With r²SCAN, we obtain for Al6N5As (P31m) a density of 3.567 g/cm³, a mean distance to the nearest neighbour of 1.937 Å, a lattice constant a of 5.637 Å, a lattice constant c of 5.191 Å and a mean distance from the Al site to its first shell of neighbours of 1.922 Å.
With MACE-MPA-0 (machine-learned potential), we obtain for VAl2Ga3Fe6 (Immm, No. 71) a shear modulus (Hill average) of 77.27 GPa, a Young's modulus (Hill average) of 198.6 GPa, a highest zone-centre vibration of the computed cell of 321.9 cm⁻¹, an energy of mixing from Fe2GaAl and Fe2GaV in the Fm-3m structure of -0.354 meV/atom, a Poisson's ratio (Hill average) of 0.285 and a longitudinal speed of sound in a polycrystal of 5.876 km/s.
As measured, unstrained In2O3 (Ia-3) has a band gap of 2.93 eV (single crystal, photoelectron spectroscopy). With HSE12s, we obtain for cubic In2O3 (-1.2% (001) biaxial strain) a calculated band gap of 2.97 eV.
With PBE0, we obtain for ZnSiN2 (R3m, No. 160) a calculated band gap of 2.82 eV.
With PBEsol, we obtain for CaNiZnAl2 (I4mm) (on the lattice of SrNiZnAl2) a lowest optical phonon at the zone centre (negative if imaginary) of 113.1 cm⁻¹.
With HSE06, we obtain for Mg2Hf4CN (P-3m1) a density of states within about 0.2 eV of the Fermi level of 0.376 states/eV per atom.
With PBEsol, we obtain for B4PAs2Sb (Pmm2, No. 25) (-0.5% (100) biaxial strain) an energy relative to the unstrained cell of 0.799 meV/atom and a mean in-plane stress, positive in tension of -1.760 GPa.
With PET-OMat-S (machine-learned potential), we obtain for B2PSb (R3m) (+3% biaxial strain in the (11-20) plane) an energy relative to the unstrained cell of 23.73 meV/atom and a mean in-plane stress, positive in tension of 8.055 GPa.
Calculations on Mn2SiSe4 (Cmmm, No. 65) with TM yield a density of states within about 0.2 eV of the Fermi level of 0.157 states/eV per atom and a largest spin moment on one atom of 4.149 μB.
As measured, unstrained CoGe2 (phase not stated) has a band gap of 0 eV (metallic, no gap). With HSE06, we obtain for CoGe2 (Cmce, No. 64) (+3% (100) biaxial strain) a calculated band gap of 0.00 eV.
In experiments on unstrained SnSe (orthorhombic layered Pmcn, Pnma), the smallest direct gap is 1.05 eV (300 K, polarised white-light reflection/transmission). Calculations on α-SnSe (Pnma, No. 62) (uniaxial strain ε = +0.8% along [100]) with GW (G₀W₀@r2SCAN) yield a calculated smallest direct gap of 1.404 eV.
Calculations on InAg3Sr2 (Cm, No. 8) (cell parameters taken from Ba2Ag3In) with r²SCAN yield an electron-phonon coupling constant λ of 0.480 and an electrons' mean free path at 300 K of 4.245 nm.
Calculations on ordered Hg0.25Mg0.75Se0.25Te0.75 (P3m1, No. 156) with HSE06 yield a calculated smallest direct gap of 1.392 eV.
Calculations on Sn4Ca (I4/mmm, No. 139) with HSE06 yield an energy of formation of -0.07 eV/atom.
With HSE06+BSE, we obtain for InLaF6 (R-3, No. 148) (remark: doubtful) a binding energy of the lowest direct exciton of 2.531 eV, an energy of the lowest bright exciton of 6.112 eV and a refractive index at 589 nm with excitons of 1.458.
With PBEsol, we obtain for ordered AlP0.8As0.2 (I-4m2, No. 119) an elastic constant C13 of 63.84 GPa, an elastic constant C33 of 123.2 GPa, an elastic constant C44 of 57.71 GPa, a Poisson's ratio (Hill average) of 0.275, a Vickers hardness (empirical estimate) of 6.711 GPa and a longitudinal speed of sound in a polycrystal of 7.353 km/s.